{"compound": "Ba2Ag3Zn", "space_group": "Fmmm", "method": "DFT-r2SCAN", "average volume per atom [Å3/atom]": 29.4}
{"compound": "ZrPtH", "space_group": "P4/nmm", "method": "DFT-r2SCAN", "Fermi-level density of states g(E_F) in the presence of SOC [per eV per atom]": 0.30, "cohesive energy E_c including the spin-orbit interaction [eV per atom]": 5.25}
{"compound": "CsTmSiS4", "space_group": "P212121", "method": "r²SCAN+rVV10", "electron effective mass along b [mₑ]": 0.80, "electron m* (∥ a) [mₑ]": 1.2}
{"compound": "CrUS3", "space_group": "Pnma", "method": "DFT-r2SCAN", "average volume per atom [Å3/atom]": 19.8, "measured": "volume 19.32 Å³/atom (diffraction)"}
{"compound": "CsCdPuTe3", "space_group": "Cmcm", "method": "r²SCAN+rVV10", "depth of the other spin channel's band edge below the valence band maximum [eV]": 0.64, "spin splitting between the conduction band edges [eV]": 1.24}
{"compound": "K3CaCr2Cl9", "space_group": "P-3m1", "method": "r²SCAN+U+rVV10", "saturation magnetic polarisation J_s [T]": 0.24, "P(E_F) [%]": 100}
{"compound": "CuCo2F9", "space_group": "C2", "method": "r²SCAN+U shifted to the HSE06 gap", "long-wavelength refractive index": 1.78, "high-frequency dielectric constant": 3.16, "index of refraction at 589 nm": 1.88, "birefringence in the long-wavelength limit": 0.032, "589 nm birefringence": 0.035, "reciprocal dispersive power": 9.0}
{"compound": "Cs2TlSbF6", "space_group": "R3", "method": "DFT-r2SCAN", "E_form [eV per atom]": -2.59}
{"compound": "Ba3Pd4Sn2", "space_group": "C2/m", "method": "DFT-r2SCAN", "unscreened plasma energy of the conduction electrons [eV]": 2.68, "unscreened plasma energy (minimum over polarisation directions) [eV]": 1.75, "ħω of the lowest plasmon [eV]": 9.23, "α_s (opaque sample) [%]": 51, "visible light transmittance of a 10 nm film [%]": 40, "spectral width of the indefinite-permittivity range [eV]": 0.00}
{"compound": "Pd3Au2Al2", "space_group": "C2/m", "method": "DFT-r2SCAN", "(ρλ)_max (worst transport axis) [×10⁻¹⁶ Ω m²]": 15.5}
{"compound": "AgMgCl4", "space_group": "P21/c", "method": "r²SCAN+rVV10", "net magnetic moment μ [μ_B/atom]": 0.00}
{"compound": "LiZn2ReN4", "space_group": "Pmn21", "method": "DFT-r2SCAN", "VB1–VB2 splitting [eV]": 0.30}